Computed values

LaTl5Te4 [C2/m], (110) surface, 8.9 Å film | r2SCAN meta-GGA | surface energy γ 0.30 J m⁻²
Hf2Pd3Ag [P4mm], Hf_Pd× center (next to 1 Ag, 5 Hf and 4 Pd), 24-atom cell, from the pure elements | PET-OMat-S (machine-learned potential) | defect formation enthalpy ΔHf 2.62 eV
ScIn3Ga2N6 [P3m1], Vac_N× center (site 3 of 6), 36-atom cell, from the pure elements | r²SCAN+D3(BJ)-ATM | defect formation enthalpy ΔHf 2.11 eV
Pb4AsI5 [P-1], Vac_Pb× center (next to 1 As and 5 I), 30-atom cell | HSE06 hybrid DFT | computed largest eigenvalue gap in the neighborhood of the Fermi level 1.077 eV | computed energy of the lowest unoccupied state relative to the highest occupied state 0.000 eV
Sr3AsClBr2 [P4/mmm], Cl_i× center, 28-atom cell, from the pure elements | HSE06 hybrid DFT (remark: doubtful: it includes the strain energy of another functional's geometry) | defect formation enthalpy ΔHf -0.77 eV
Sc2SiTe [R-3m], (10-10) surface, 6.8 Å film | HSE06 hybrid DFT | vacuum work function 3.05 eV
Nb2W5 [R-3m], (0001) face, 19.3 Å film | HSE06 hybrid DFT | computed E_gap 0.00 eV
Mg6NiO8 [Fm-3m] | GGA-PBEsol | average electron effective mass 0.97 m_0
TaO2F [Imma], neutral Ta vacancy, 32-atom cell | SCAN (remark: doubtful: the moment doesn't fit the electron count, so bands are partly filled on this k-mesh) | computed largest eigenvalue gap in the neighborhood of the Fermi level 1.704 eV | computed energy of the lowest unoccupied state relative to the highest occupied state 0.000 eV [observed: undoped TaO2F (perovskite-type with empty A site, Pm-3m): band gap = 4.1 eV (powder, diffuse reflectance)]
Fe2Rh2Pt5 [Fmmm] | PET-OMat-S (machine-learned potential) | Voigt–Reuss–Hill shear modulus 89.38 GPa | E_Hill 196.7 GPa | ν (Hill average) 0.100 | polycrystalline longitudinal sound velocity 3.510 km/s | transverse elastic wave velocity in the polycrystal 2.340 km/s | Debye temperature from elastic constants 311.5 K
Yb2GdIn3 [P-3m1] | GGA-PBEsol (remark: doubtful) | D(E) averaged from about 0.4 eV below to about 0.4 eV above EF 3.929 states/eV per atom | degree of spin polarisation around EF -11.95 %
Ta4Co5 [I4/mmm], (100) face, 16.0 Å film | HSE06 hybrid DFT | D(E) averaged from about 0.2 eV below to about 0.2 eV above EF 0.561 states/eV per atom